First-principles data

| crystal | space group | system | theory | remark | result | measured |
|---|---|---|---|---|---|---|
| B19 WIr | - | - | r2SCAN+SOC | - | volume 14.9 Å³ per atom | volume 14.78 Å³/atom (diffraction) |
| Ag6SnSO8 | I41/amd | - | MACE-MPA-0 (machine-learned potential) | - | bulk modulus 54 GPa | - |
| ScBiSb2Se6 | Cm | - | DFT (LDA) | - | m_h* (harmonic average over directions) 0.502 m_0; isotropic shear modulus μ (Hill approximation) 25.19 GPa; VRH-averaged elastic modulus E 62.73 GPa; ν_VRH 0.245 | - |
| ZrNi₂Cu | I4/mmm, tetragonal | (100) facet, 7.6 Å slab | DFT (r2SCAN) | - | average nearest-neighbor distance 2.534 Å; z_max − z_min of the slab's atomic positions 5.933 Å; shortest interatomic contact 2.450 Å | - |
| ZrTaCr2O8 | Cmmm | - | DFT (r2SCAN) | - | a 6.534 Å; b 6.545 Å; lattice parameter c 6.162 Å | - |
| BaCa₄Zn | P4/mmm, tetragonal | - | DFT (r2SCAN) | - | volume 39.6 Å³ per atom | - |
| BeCdSe2 | I-42d | neutral Be vacancy, 32-atom cell | DFT (LDA) | - | largest atomic spin magnetic moment 0.003 Bohr magnetons | - |
| Au₃TaSe₄ | P-43m, cubic | neutral Au vacancy (V_Au), 32-atom supercell, referenced to the pure elements | DFT (r2SCAN) | - | formation energy 0.07 eV | - |
| UHg2 | P6/mmm | (10-10) surface, 8.8 Å film | MS-B86bl | - | total magnetic moment per atom 1.30 Bohr magnetons per atom | - |
| In₅NAsPSb₂ | Pm, monoclinic | - | DFT (PBEsol) | - | ΔE_f 0.08 eV per atom | - |
| SnPbGe₁₀S₂Se₁₀ | Cm, monoclinic | - | vdW-DF-cx | doubtful: it includes the strain energy of another functional's geometry | ΔE_f -0.32 eV per atom | - |
| Sn₂S₃Te | P1, triclinic | neutral Te vacancy (V_Te) (site 2 of 2), calculated in a cell of 24 atoms | rVV10 | - | N(E) within ~0.4 eV of E_F 0.231 states/eV per atom | - |
| La₇Pt₂Te₂ | Imm2, orthorhombic | Sr-for-La substitution (Sr_La) (3-fold site), substitution level 1/21 | DFT (r2SCAN) | - | a 4.163 Å; b 16.74 Å; lattice parameter c 10.20 Å; average distance from the dopant site to its 3 nearest neighbors 3.416 Å; volumetric strain based on volume per atom 0.605 % | - |
| TaNb₂Ge₂ | P4/mbm, tetragonal | (100) facet, 3.4 Å slab | DFT (r2SCAN) | - | surface energy per unit area 2.42 J/m2 | - |
| tetragonal strontium titanium trioxide | - | N-for-O substitution (N_O) (6-fold site), 4.17% N doping | DFT (r2SCAN) | - | computed maximum bandgap in the neighbourhood of the Fermi energy 1.631 eV; computed HOMO-LUMO energy gap ΔE_HL 0.000 eV | SrTiO3 (perovskite, I4/mcm): band gap 3.25 eV (single crystal, 8 K, time-gated photoluminescence) |
| Mo₄S₅Te₃ | Pm, monoclinic | - | r2SCAN50 | doubtful: the cells may be in different spin or electronic states, so their differences needn't come from the stated change | computed maximum bandgap in the neighbourhood of the Fermi energy 2.542 eV; computed HOMO-LUMO energy gap ΔE_HL 2.542 eV | - |
| Ti₃Rh₂Pd | P4/mmm, tetragonal | (101) facet, 11.2 Å slab | DFT (PBEsol) | - | N(E) within ~0.2 eV of E_F 1.060 states/eV per atom | - |
| MnC₂O₆ | R-3, rhombohedral | ultrathin sheet, 2-layer stack | r2SCAN+rVV10 | - | cleavage energy E_cl 0.30 J/m2 | - |
| Li₂RuSnO₆ | Pnn2, orthorhombic | - | optPBE-vdW | - | N(E) within ~0.4 eV of E_F 0.346 states/eV per atom; spin polarization ratio near the Fermi energy 48.48 %; largest atomic spin magnetic moment 1.238 Bohr magnetons | - |
| InNiO₃ | Pnma, orthorhombic | (001) facet, 10.2 Å slab | PBEsol+DMFT | - | largest persistent d-electron local moment in the paramagnet 1.034 Bohr magnetons; largest instantaneous d-shell magnetic moment 1.450 Bohr magnetons | - |
| Rh₂CuGe | Fm-3m, cubic | Fe-for-Rh substitution (Fe_Rh), substitution level 1/16 | DFT (PBEsol) | - | energy of substitution 1.12 eV | - |
| Cd₂ZnTe₃ | C2, monoclinic | (100) facet, 6.7 Å slab | bond-order (force field) | - | surface energy per unit area 0.63 J/m2 | - |
| HfZrO₄ (hafnium zirconate) | I4₁/amd, tetragonal | (110) facet, 7.1 Å slab | HSE12s | - | computed E_g^dir 5.096 eV | - |
| Pt₄S₃Se₅ | - | neutral Se vacancy (V_Se) (site 3 of 5) in a sheet, calculated in a cell of 36 atoms | HISS | - | computed maximum bandgap in the neighbourhood of the Fermi energy 0.961 eV; computed HOMO-LUMO energy gap ΔE_HL 0.961 eV | - |